Computed values

RuMgAs [#129] by DFT (PBEsol) (remark: without LO-TO splitting) -> highest zone-center phonon 309 cm-1
Sb2Se2Te [#160], [0001] axis strained by -3%, remaining dimensions unchanged by PET-OMat-S+D3(BJ) (machine-learned potential) (remark: without LO-TO splitting) -> highest zone-center phonon 189 cm-1
Nb5Cr [Cmmm] by hybrid DFT (HSE06) (remark: without LO-TO splitting) -> highest zone-center phonon 259 cm-1
InZn2KSe4 [#23] by PET-OMat-S+D3(BJ) (machine-learned potential) (remark: without LO-TO splitting) -> highest zone-center phonon 310 cm-1
ordered Cd0.25Hg0.75Te [#121], at p = 1 GPa by DFT (r2SCAN) (remark: without LO-TO splitting) -> highest zone-center phonon 153 cm-1
HgRb2Se2 [#139], with the lattice vectors of K2HgSe2 by DFT (PBEsol) (remark: without LO-TO splitting) -> highest zone-center phonon 265 cm-1
InScLaMg [#216] by PET-OMAD-S (machine-learned potential) (remark: without LO-TO splitting) -> highest zone-center phonon 209 cm-1
PtSBr2 [#11], +2% (100) biaxial strain, out-of-plane dimension fixed by r2SCAN+rVV10 (remark: without LO-TO splitting) -> highest zone-center phonon 386 cm-1
t-zirconium dioxide by DFT (r2SCAN) (remark: without LO-TO splitting) -> highest zone-center phonon 648 cm-1 [experiment: highest zone-centre phonon 648 cm⁻¹ (tetragonal, powder, Raman spectroscopy)]
chalcopyrite CuBSe2 [#122] by r2SCAN+D3(BJ) (remark: without LO-TO splitting) -> highest zone-center phonon 588 cm-1
NiAs-type titanium monoselenide, -1% (11-20) biaxial strain by DFT (r2SCAN) (remark: without LO-TO splitting) -> highest zone-center phonon 273 cm-1
TaWMo4 [Cmmm], -3% biaxial strain in the (010) plane by PET-OMat-S (machine-learned potential) (remark: without LO-TO splitting) -> highest zone-center phonon 282 cm-1
SnHf2S2Se4 [C2] by rVV10 (remark: without LO-TO splitting) -> highest zone-center phonon 281 cm-1
AlHg3La [#107], +1% (001) biaxial strain by DFT (r2SCAN) (remark: without LO-TO splitting) -> highest zone-center phonon 294 cm-1
ordered Ge0.5Si0.5C [#115], at p = 2 GPa by DFT (r2SCAN) (remark: without LO-TO splitting) -> highest zone-center phonon 804 cm-1
SrPdSb [P-6m2], +3% uniaxial strain along [1-100], other dimensions held by DFT (PBEsol) (remark: without LO-TO splitting) -> highest zone-center phonon 180 cm-1
BiMg2S [#166] by hybrid DFT (HSE06) (remark: without LO-TO splitting) -> highest zone-center phonon 318 cm-1
LaSc2In [P4/mmm], on the lattice of LaY2In by DFT (PBEsol) (remark: without LO-TO splitting) -> highest zone-center phonon 148 cm-1
sodium iodate [#160] by DFT (PBEsol) (remark: without LO-TO splitting) -> highest zone-center phonon 705 cm-1
Pd2Nb [#71], -2% (100) biaxial strain by PET-OMat-S (machine-learned potential) (remark: without LO-TO splitting) -> highest zone-center phonon 204 cm-1
MoTiSe4 [#187] by GFN1-xTB (tight binding) (remark: doubtful: it relaxed to a cell whose proportions differ from the given one's by over 8%; without LO-TO splitting) -> highest zone-center phonon 276 cm-1
TiSn2S2Se4 [#156] by rVV10 (remark: without LO-TO splitting) -> highest zone-center phonon 305 cm-1
CaMgBa2Se4 [#10] by DFT (r2SCAN) (remark: without LO-TO splitting) -> highest zone-center phonon 221 cm-1
hafnium disulphide [#227] by r2SCAN+D3(BJ) (remark: without LO-TO splitting) -> highest zone-center phonon 341 cm-1 [experiment: HfS2 (P-3m1): highest zone-centre phonon 336 cm⁻¹ (single crystal, Raman scattering)]